HoOCl (P4/nmm): theory against experiment

Volume
- calculated, r2SCAN: 16.59 Å³/atom
- calculated, PBE: 16.98 Å³/atom
- calculated, r²SCAN+D4: 16.34 Å³/atom
- calculated, r²SCAN+rVV10: 16.23 Å³/atom
- lab: 16.68 Å³/atom (diffraction)

Formation energy
- calculated, r2SCAN: -3.449 eV/atom
- calculated, r²SCAN+rVV10: -3.558 eV/atom
- calculated, r²SCAN+D4: -3.529 eV/atom
- calculated, PBE: -3.09 eV/atom
- lab: -995.4 kJ/mol, or -3.439 eV/atom (formation enthalpy, powder, 298 K, oxide melt drop solution calorimetry)